Simulation summary

DFT (PBEsol) run on Cs2Mg2AsSb (P4mm, no. 99) finished: electron band mass = 0.33 m_0
DFT (r2SCAN) run on AgNi2InSb (P3m1) finished: density of states within about 0.2 eV of the Fermi energy = 0.343 states/eV per atom, orientationally averaged unscreened plasma frequency = 4.842 eV, basal-plane Drude plasma energy ħω_p = 5.440 eV, c-axis unscreened plasma energy = 3.337 eV, ⟨ρλ⟩ (orientational average) = 14.53 10⁻¹⁶ Ω m², ρλ figure of merit for basal-plane transport = 12.01 10⁻¹⁶ Ω m²
hybrid DFT (HSE06) run on MgCdHgS3 (Imm2, no. 44) finished: calculated minimum direct band gap = 2.036 eV
DFT (PBEsol) run on Ta2AgAl (I4/mmm) finished: elastic modulus C33 = 235.2 GPa, elastic modulus C44 = 110.7 GPa, orientationally averaged unscreened plasma frequency = 5.338 eV, basal-plane Drude plasma energy ħω_p = 6.056 eV, ⟨ρλ⟩ (orientational average) = 10.87 10⁻¹⁶ Ω m², ρλ figure of merit for basal-plane transport = 8.906 10⁻¹⁶ Ω m²
DFT (PBEsol) run on ScCo2Al (Fm-3m, no. 225), at the lattice parameters of ScCo2Sn finished: average nearest-neighbor distance = 2.649 Å, Al-site bond length averaged over the 8 nearest neighbours = 2.649 Å
DFT-LDA run on kusachiite (Bi2CuO4) (remark: not the ground state) finished: density of states within about 0.4 eV of the Fermi energy = 0.226 states/eV per atom, electron spin polarization in an energy window around EF = 22.48 %, maximum site-projected spin moment = 0.438 Bohr magnetons [experiment: ordered moment 0.93 μB (for Cu, 1.5 K, neutron powder diffraction)]
DFT (PBEsol) run on KGeTaO5 (C2/c) finished: hole effective mass mh* harmonically averaged over directions = 2.438 m_0
r2SCAN+SOC run on ZrTiCo2Cu2In2 (P-4m2, no. 115) finished: density of states within about 0.2 eV of the Fermi energy = 0.879 states/eV per atom
WC run on CsNaLiSb (R3m) finished: calculated minimum direct band gap = 0.270 eV
mBEEF run on LiYS2 (I4_1/amd, no. 141) finished: cell volume per atom = 20.6 A^3/atom
rVV10 run on In2Sb2TeSe5 (Pm, no. 6) finished: cell volume per atom = 28.5 A^3/atom
DFT-LDA run on MgCd4Se5 (I-4, no. 82) finished: electron band mass = 0.07 m_0
DFT (PBEsol) run on KNaAl2Po3Te (C2, no. 5) finished: hole effective mass mh* harmonically averaged over directions = 0.443 m_0, Hill shear modulus = 11.98 GPa, polycrystalline Young's modulus (Hill) = 30.38 GPa, highest Γ-point phonon frequency of the simulation cell = 309.2 cm-1, energy relative to the composition-weighted average of Na2Al2Po3Te and K2Al2Po3Te in their Fmm2 forms = 5.907 meV/atom, Poisson's ratio (Voigt–Reuss–Hill average) = 0.268
DFT (r2SCAN) run on thortveitite (Sc2Si2O7) finished: lowest zone-center optical phonon frequency (negative if imaginary) = 141.6 cm-1, direction-averaged lattice contribution to the thermal conductivity at 300 K = 11.12 W m⁻¹ K⁻¹, directionally averaged lattice thermal conductivity at 300 K without isotope scattering = 11.13 W m⁻¹ K⁻¹ [experiment: thermal conductivity 9.3 W/(m K) (polycrystal, 295 K, steady-state thermoreflectance)]
DFT (PBEsol) run on CaAg3Ge (P4mm, no. 99), at the lattice parameters of CaPd3Ge finished: calculated Eg = 0.00 eV
HISS run on VSb2 (I4/mcm, no. 140) finished: density of states within about 0.2 eV of the Fermi energy = 0.369 states/eV per atom
hybrid DFT (HSE06) run on Li2Tl2STe3 (C2), -0.5% biaxial strain in the (001) plane finished: cell volume per atom = 31.0 A^3/atom
hybrid DFT (HSE06) run on TiSi (P4/mmm, no. 123), at the lattice parameters of TiAl finished: calculated Eg = 0.00 eV [experiment: unstrained TiSi (Pnma): band gap 0 eV (metallic, no gap)]
PET-OMat-S (machine-learned potential) run on Zn3Se2Te (Pmm2, no. 25) finished: formation energy from the elements = -0.62 eV atom⁻¹
DFT-LDA run on Pb4SnTe5 (R-3m, no. 166) finished: formation energy from the elements = -0.34 eV atom⁻¹
PET-OMAD-S (machine-learned potential) run on Cs2Te5 (C2/m, no. 12) (remark: without LO-TO splitting) finished: highest Γ-point phonon frequency = 140 cm-1
WC run on Ti3Ta3C2N4 (P3m1, no. 156), at the lattice parameters of Ti3V3C2N4 finished: density of states within about 0.4 eV of the Fermi energy = 0.329 states/eV per atom
N12-SX run on CsRbV2N4 (F-43m, no. 216) finished: cell volume per atom = 17.5 A^3/atom
revPBE0 run on MgCu2GeSe4 (I-42m, no. 121), +1.5% strain applied along the [001] axis finished: calculated Eg = 1.88 eV
DFT (PBEsol) run on Ti4O2PSe (P-6m2, no. 187), at the lattice parameters of Ti4C2PSe finished: density of states within about 0.2 eV of the Fermi energy = 0.694 states/eV per atom
rVV10 run on KSnBrI2 (P2_1/m, no. 11) (remark: without LO-TO splitting) finished: highest Γ-point phonon frequency = 184 cm-1
PET-MAD-S 1.6 (machine-learned potential) run on MgZnO2 (I4_1/amd, no. 141), -1.6% strain applied along the [001] axis finished: cell volume per atom = 9.5 A^3/atom
DFT (PBEsol) run on Pb2SSe (I4_1/amd, no. 141), at 2 GPa finished: cell volume per atom = 26.2 A^3/atom
B1WC run on Rb2I2BrCl (Cm, no. 8), shear strain of +2.25% between the [001] and [010] directions finished: calculated minimum direct band gap = 3.052 eV
SevenNet-l3i5 (machine-learned potential) run on Zr2CSb (P63/mmc) finished: lowest zone-center optical phonon frequency (negative if imaginary) = 49.93 cm-1
hybrid DFT (HSE06) run on stannite Cu2ZnSiTe4 (I-42m, no. 121), at 3 GPa finished: calculated Eg = 1.17 eV [experiment: Cu2ZnSiTe4 (stannite, I-42m) at ambient pressure: band gap 1.47 eV (300 K, direct)]
DFT (PBEsol) run on Ba3STe2 (I4/mmm, no. 139) finished: θD from the mean sound velocity = 194.2 K